DFT results

DFT (r2SCAN) gives tetragonal Sr<sub>2</sub>HfZrO<sub>6</sub> in P4/m, no. 83 a volume of 13.8 Å3/atom.

PET-OMAD-S+D3(BJ) (machine-learned potential) gives monoclinic Li<sub>4</sub>BaBiSb in P2/m, no. 10 a volume of 22.9 Å3/atom.

PET-OMat-S (machine-learned potential) gives orthorhombic Mn<sub>3</sub>B<sub>4</sub> in Immm, no. 71 a volume of 7.9 Å3/atom. In the lab, it shows a volume of 8.24 Å³/atom (diffraction).

DFT-PBEsol predicts that Na2ScSbS4 in P2/m has a volume of 21.0 Å3/atom.

DFT (r2SCAN) predicts that Hf4Ti8Bi3Sb in Cm has a volume of 20.2 Å3/atom.

DFT (LDA) gives tetragonal CdZnSiGeAs<sub>4</sub> in I-4, no. 82 a volume of 22.9 Å3/atom.

r²SCAN+rVV10 predicts that monoclinic Mo<sub>6</sub>C<sub>5</sub> in C2/m, no. 12 has a volume of 11.2 Å3/atom.

DFT (LDA) gives orthorhombic SnGe<sub>3</sub> in Imm2, no. 44 a volume of 24.5 Å3/atom.